DFT results

1. InGaSSe (P3m1, no. 156), biaxially strained by +3.6% in the (0001) plane: PBE+D3(BJ) cell volume per atom 26.4 A^3/atom
2. FePt2Ni (P4/mmm), -1% uniaxial strain along [001]: SevenNet-0 (machine-learned potential) cell volume per atom 13.5 A^3/atom
3. InGaAs2 (P3m1): MACE-MPA-0+D3(BJ) (machine-learned potential) cell volume per atom 25.9 A^3/atom
4. cubic LaAlO3, uniaxial strain ε = +1.5% along [110]: PET-OMAD-S (machine-learned potential) cell volume per atom 11.0 A^3/atom [measured: unstrained LaAlO3 (Pm-3m): volume 11.11 Å³/atom (diffraction)]
5. Co2IrPd2Si5 (P4mm, no. 99), at a pressure of 6 GPa: r2SCAN meta-GGA cell volume per atom 12.1 A^3/atom
6. Na3CoO3 (I-43m, no. 217), uniaxial strain ε = -1.5% along [001]: DFT (PBE) cell volume per atom 15.7 A^3/atom [measured: unstrained Na3CoO3 (P-1): volume 13.78 Å³/atom (diffraction)]
7. WC-type NbN (P-6m2): rev-vdW-DF2 cell volume per atom 10.9 A^3/atom [measured: volume 10.44 Å³/atom (diffraction)]
8. orthorhombic SnF2: DFT (PBEsol) cell volume per atom 17.5 A^3/atom [measured: volume 18.11 Å³/atom (diffraction)]
9. LaIrGe (I41md, no. 109): r2SCAN meta-GGA cell volume per atom 22.7 A^3/atom
10. Ga2AlN2Sb (P3m1, no. 156): TPSS cell volume per atom 16.0 A^3/atom
11. GeSb2Te4 (I-4m2, no. 119): DFT (PBEsol) cell volume per atom 30.7 A^3/atom
12. YAg3B (Pm-3m): DFT-LDA cell volume per atom 16.8 A^3/atom
13. Hf3ZrN4 (I4/mmm), +1.2% biaxial strain in the (110) plane: PET-OMat-S (machine-learned potential) cell volume per atom 11.9 A^3/atom
14. Hg3Mg3SeTe5 (P3m1, no. 156): DFT (PBEsol) cell volume per atom 32.8 A^3/atom
15. CsAgO (I4/mmm, no. 139), I4/mmm before relaxation: DFT (PBEsol) cell volume per atom 26.3 A^3/atom [measured: volume 26.96 Å³/atom (diffraction)]
16. AgPb3 (P63/mmc, no. 194): EAM (force field) cell volume per atom 26.7 A^3/atom